DFT results

| compound | symmetry | case | theory | remark | result | measured |
|---|---|---|---|---|---|---|
| In₂AlP₂As | Imm2, orthorhombic | - | PET-OMat-S+D3(BJ) (machine-learned potential) | - | formation energy per atom -0.29 eV atom⁻¹ | - |
| InBP₂(112̄0) slab | P3m1, trigonal | film thickness 3.6 Å | MACE-MPA-0 (machine-learned potential) | - | specific surface energy 0.12 J m-2 | - |
| SnGeSe₄ | P2/m, monoclinic | ultrathin sheet, 2 layers thick | DFT (LDA) | - | electronic DOS in a window of about ±0.2 eV centered on the Fermi energy 0.196 states/eV per atom | - |
| MgCd | P3m1, trigonal | neutral V_{Cd} (site 1 of 3), supercell of 24 atoms, under magnesium-rich conditions | PW91 | doubtful: it includes the strain energy of another functional's geometry | ΔEf 0.63 eV | - |
| Hf₄N₃(100) slab | I4/mmm, tetragonal | film thickness 9.1 Å | DFT (PBEsol) | - | vacuum work function 2.49 eV | - |
| Au₆Cu | R3̄m, rhombohedral | - | DFT (PBE) | - | electronic DOS in a window of about ±0.2 eV centered on the Fermi energy 0.301 states/eV per atom | - |
| SnPbGe₂Se₄ | P4/mmm, tetragonal | - | MACE-MPA-0 (machine-learned potential) | doubtful: the cell and its end members may not have kept one structure | E_mix (ref. SnPb₃Se₄ and SnGe₃Se₄, both Pm3̄m) 40.34 meV per atom | - |
| LaBiAl₂O₆ | P4/mmm, tetragonal | - | TPSS | doubtful | electron effective mass 0.46 m_e | - |
| Mn2CoNiP2 | Pmn21 | (100) surface, 3.4 Å film | DFT (PBEsol) | - | specific surface energy 2.24 J m-2 | - |
| GaP | R-3m | In substituting for Ga, 1 in 26 | DFT (r2SCAN) | - | ΔE_sub 0.47 eV | - |
| Pb₄SnS₅(010) slab | Immm, orthorhombic | film thickness 8.7 Å | DFT (r2SCAN) | - | specific surface energy 0.28 J m-2 | - |
| Pb₂SSe(112̄0) slab | R3̄m, rhombohedral | film thickness 8.6 Å | DFT (PBE) | - | electron affinity (EA) 3.42 eV | - |
| anatase-type ZrO2 | I41/amd | (110) surface, 7.1 Å film | hybrid DFT (HSE06) | - | computed energy band gap 4.79 eV | bulk ZrO2 (phase not stated): band gap 5.8 eV |
| NaZn4As3 | R-3m | - | DFT (PBEsol) | - | electronic DOS in a window of about ±0.4 eV centered on the Fermi energy 0.081 states/eV per atom | - |
| Na₆O₂BrCl | Fm3̄m, cubic | Se_{Br}, 1 out of 4 | WC | - | cell spin magnetic moment 1 μ_B; largest on-site spin moment 0.205 μ_B | - |
| In₂SeS | - | ultrathin sheet | hybrid DFT (HSE06) | - | computed largest spacing between adjacent energy levels near the Fermi level 2.732 eV; computed E_LUMO − E_HOMO 2.732 eV | - |
| Bi₃SbSe₃Te₃(010) slab | Cm, monoclinic | film thickness 6.3 Å | DFT (PBE) | - | computed energy band gap 0.00 eV | - |
| Sn2GeSi | C2/m | - | MACE-MPA-0 (machine-learned potential) | - | lowest ω_opt(Γ) (< 0 if imaginary) 37.48 cm^-1 | - |
| beta-Mn₂V₂O₇(110) slab | C2/m, monoclinic | film thickness 15.3 Å | DFT (PBE) | - | ⟨dNN⟩ 1.795 Å; slab thickness between the outermost nuclei 14.59 Å; shortest interatomic distance 1.719 Å | - |
| WMoSi4 | C2/m | (100) surface, 11.7 Å film | DFT (PBE) | doubtful: it includes the strain energy of another functional's geometry | specific surface energy 2.43 J m-2 | - |
| AlB₃N₂P₂(010) slab | Cm, monoclinic | film thickness 7.6 Å | DFT (PBEsol) | - | electron affinity (EA) 4.14 eV | - |
| BeGeAs2 | I-42d | - | DFT (PBE) | - | cell parameter a 5.447 Å; c 10.96 Å; density ρ 4.728 g cm⁻³; ⟨dNN⟩ 2.317 Å; average bond length from Ge to its 4 closest atoms 2.469 Å | - |
| cubic BaSnO3 | Pm-3m | - | DFT (PBE) | - | average volume per atom 14.5 Å³/atom | volume 13.87 Å³/atom (diffraction) |
| RuPt(112̄0) slab | P6̄m2, hexagonal | film thickness 6.9 Å | DFT (r2SCAN) | - | electronic DOS in a window of about ±0.2 eV centered on the Fermi energy 1.438 states/eV per atom | - |